pyrite-type GeN2 (Pa-3): theory against experiment

Bulk modulus: calculated: PBEsol 258 GPa; r2SCAN 274 GPa; PET-OMAD-S (machine-learned potential) 231.8 GPa; r²SCAN+rVV10 280 GPa | lab: 284 GPa
Lattice constant a: calculated: PBEsol 4.687 Å; r2SCAN 4.683 Å; HSE06 4.657 Å | lab: 4.67 Å